tetragonal SrMgF4 (space group P4/nmm, #129) by PBEsol => volume 12.9 Å³/atom [experimental value: SrMgF4 (P21): volume 13.20 Å³/atom (150 K, diffraction)]
rhombohedral InWO2 (space group R-3m, #166) by PBEsol => volume 13.1 Å³/atom
zinc-blende SiGe by TPSS => volume 21.8 Å³/atom
rhombohedral In7Te10 (space group R32, #155), +2.4% (11-20) biaxial strain by PBEsol => volume 36.5 Å³/atom [experimental value: unstrained In7Te10 (R32): volume 35.52 Å³/atom (diffraction)]
orthorhombic GaAl4As5 (space group Imm2, #44) by PBE => volume 23.8 Å³/atom
cubic In2O (space group Pn-3m, #224) by r2SCAN => volume 21.2 Å³/atom
TaNbO5 (space group P1), P1 order with 33% unlike pairs by PBEsol (remark: doubtful: the cell may not be fully relaxed) => volume 13.8 Å³/atom
monoclinic Ge6SiC5 (space group Cm, #8), at 12 GPa by GFN1-xTB (tight binding) => volume 13.0 Å³/atom
2H-Ag by GFN1-xTB (tight binding) => volume 18.9 Å³/atom [experimental value: volume 17.81 Å³/atom (diffraction)]
monoclinic Ga5AlAs6 (space group Cm, #8), +0.5% (001) biaxial strain by r2SCAN => volume 22.9 Å³/atom
monoclinic Al3B5As8 (space group Pm, #6), at 6 GPa by rev-vdW-DF2 => volume 15.7 Å³/atom
monoclinic InGaAs2 (space group Cm, #8), ε_[100] = +2.4%, uniaxial by PBE => volume 27.0 Å³/atom